First-principles data

Q: What does RPA@r2SCAN give for GaPdLaCa (F-43m, cubic)?
A: The formation energy is -0.56 eV/atom.

Q: What does PBEsol give for ordered CdSe0.5Te0.5 (P4/nmm, tetragonal)?
A: The formation energy is -0.34 eV/atom.

Q: What does PBEsol give for ordered HgS0.6Te0.4 (I-4m2, tetragonal)?
A: The formation energy is -0.16 eV/atom.

Task: estimate the SevenNet-l3i5+D3(BJ) (machine-learned potential) result for NbSe2Br2 (P-1, triclinic).
Answer: formation energy -0.86 eV/atom

Q: What does r2SCAN give for IrTi3 (Cmcm, orthorhombic)?
A: The formation energy is -0.61 eV/atom.

Task: estimate the HSE06 result for CoFe7 (R-3m, rhombohedral).
Answer: formation energy -0.10 eV/atom

Task: estimate the optPBE-vdW result for NiAsSe (Pmn21, orthorhombic).
Answer: formation energy -0.28 eV/atom

Task: estimate the r2SCAN result for FeMn2Nb3 (P4/mmm, tetragonal).
Answer: formation energy 0.03 eV/atom

Task: estimate the HSE06 result for In2Sc4CN (P-3m1, trigonal) (remark: doubtful: it includes the strain energy of another functional's geometry).
Answer: formation energy -0.99 eV/atom

Q: What does r2SCAN give for In2Ba3P4 (C2/c, monoclinic)?
A: The formation energy is -1.02 eV/atom.

Task: estimate the r2SCAN+rVV10 result for Ta2NiIrPt2Zn2 (C222).
Answer: formation energy -0.52 eV/atom

Task: estimate the MS-PBEl result for AgLi7O4 (P-43m, cubic).
Answer: formation energy -1.48 eV/atom

Task: estimate the HSE06 result for In2CuPtTi2 (P-6m2, hexagonal).
Answer: formation energy -0.40 eV/atom

Task: estimate the r2SCAN+SOC result for SnCu2Au3 (R32, rhombohedral).
Answer: formation energy 0.04 eV/atom

Task: estimate the r2SCAN result for chalcopyrite GaCuSe2 (I-42d, tetragonal).
Answer: formation energy -0.58 eV/atom
In experiments on it, the formation enthalpy is -316.6 kJ/mol.

Task: estimate the MACE-MPA-0 (machine-learned potential) result for Zn3Ca2BaO3S3 (R3, rhombohedral).
Answer: formation energy -1.88 eV/atom

Q: What does r2SCAN give for Ir2MgAl (P4/mmm)?
A: The formation energy is -0.76 eV/atom.

Q: What does PET-OMat-S (machine-learned potential) give for Ir2CaSiGe (I4mm, tetragonal)?
A: The formation energy is -0.79 eV/atom.

Task: estimate the r2SCAN result for VNbCSn (P-3m1).
Answer: formation energy -0.45 eV/atom

Q: What does r2SCAN give for TiZr2TaN4 (Pmm2, orthorhombic)?
A: The formation energy is -1.69 eV/atom.

Task: estimate the r2SCAN result for Bi2Sr3 (P-3m1, trigonal).
Answer: formation energy -1.10 eV/atom

Task: estimate the HSE06 result for LiNbO3-type MgTiO3 (R3c) (remark: doubtful: it includes the strain energy of another functional's geometry).
Answer: formation energy -3.12 eV/atom
In experiments on MgTiO3 (R-3), the formation enthalpy is -1570 kJ/mol, or -3.26 eV/atom (298 K, Kubaschewski's thermochemical tables).

Q: What does HSE06 give for ZnPb4TeSe4 (I4/m, tetragonal) (remark: doubtful: it includes the strain energy of another functional's geometry)?
A: The formation energy is -0.52 eV/atom.

Q: What does HSE06 give for TiSrBaTe2Se2 (P21, monoclinic)?
A: The formation energy is -1.64 eV/atom.